Computed values

formula & symmetry & case & functional & remark & Fermi-surface average of vF [10⁵ m/s] & maximum site-projected spin moment [μB] & energy relative to the unstrained structure [meV atom⁻¹] & uniaxial stress σ (positive in tension) [GPa] & observed \\
\hline
MnTe & P63/mmc & +2% uniaxial strain along [11-20], other dimensions held & GGA-PBEsol & not the ground state & 3.446 & 3.562 & 1.709 & 1.515 & MnTe (P63/mmc): ordered moment = 4.62 μB (for Mn, at 2 K, by neutron diffraction, on a single crystal) \\